At the PET-MAD-S 1.6 (machine-learned potential) level, Zn2SnSiN4 in No. 7 shows a Voigt–Reuss–Hill shear modulus of 89.87 GPa, an E_VRH of 229.3 GPa and a maximum zone-centre vibrational frequency of the computational cell of 833.4 cm⁻¹.
At the PET-OMat-S (machine-learned potential) level, LiGaGe in No. 216 shows a Voigt–Reuss–Hill shear modulus of 30.86 GPa, an E_VRH of 76.15 GPa, an elastic stiffness constant C11 of 78.08 GPa, an elastic stiffness constant C12 of 32.44 GPa, an elastic stiffness constant C44 of 37.78 GPa and a ν_VRH of 0.234.
At the DFT (LDA) level, ordered In0.25Ga0.75Sb in No. 215 (remark: doubtful) shows a Voigt–Reuss–Hill shear modulus of 18.45 GPa, an E_VRH of 49.57 GPa, a maximum zone-centre vibrational frequency of the computational cell of 203.2 cm⁻¹, a ν_VRH of 0.343, a hardness (Vickers, empirical estimate) of 2.786 GPa and a polycrystalline longitudinal sound velocity of 3.668 km s⁻¹.
At the MACE-MPA-0 (machine-learned potential) level, TiNb2MnP2 in No. 31 shows a Voigt–Reuss–Hill shear modulus of 89.39 GPa, an E_VRH of 230.8 GPa, a maximum zone-centre vibrational frequency of the computational cell of 452.0 cm⁻¹, a ν_VRH of 0.291, a polycrystalline longitudinal sound velocity of 6.641 km s⁻¹ and a vt (polycrystal) of 3.607 km s⁻¹.
At the PET-MAD-S 1.6 (machine-learned potential) level, ZnSnTe2 in No. 123 shows a Voigt–Reuss–Hill shear modulus of 27.35 GPa, an E_VRH of 68.70 GPa, an energy relative to the composition-weighted average of SnTe and ZnTe in their Fm-3m forms of 56.79 meV/atom, a ν_VRH of 0.256, a polycrystalline longitudinal sound velocity of 3.573 km s⁻¹ and a vt (polycrystal) of 2.046 km s⁻¹.
According to PET-OMat-S (machine-learned potential), barium metal-I has a Voigt–Reuss–Hill shear modulus of 3.63 GPa, an E_VRH of 9.53 GPa, an elastic stiffness constant C11 of 9.51 GPa, an elastic stiffness constant C12 of 8.00 GPa, an elastic stiffness constant C44 of 8.81 GPa and a ν_VRH of 0.313. In the lab, it shows a shear modulus of 4.9 GPa (bcc), a Young's modulus of 12.8 GPa (bcc), a C11 of 12.6 GPa (single crystal), a C12 of 8 GPa (single crystal), a C44 of 9.5 GPa (300 K, inelastic neutron scattering) and a Poisson's ratio of 0.28 (A2, 298 K).
According to PET-OMat-S (machine-learned potential), TaMo3N4 in No. 187 has a Voigt–Reuss–Hill shear modulus of 223.5 GPa, an E_VRH of 554.6 GPa, an elastic stiffness constant C11 of 611.2 GPa, an elastic stiffness constant C12 of 226.4 GPa, an elastic stiffness constant C13 of 193.0 GPa and an elastic stiffness constant C33 of 771.6 GPa.
At the SevenNet-l3i5 (machine-learned potential) level, MgFeB4 in P6/mmm shows a Voigt–Reuss–Hill shear modulus of 74.57 GPa, an E_VRH of 202.5 GPa, an elastic stiffness constant C11 of 402.9 GPa, an elastic stiffness constant C12 of 140.0 GPa, an elastic stiffness constant C13 of 166.7 GPa and an elastic stiffness constant C33 of 381.9 GPa.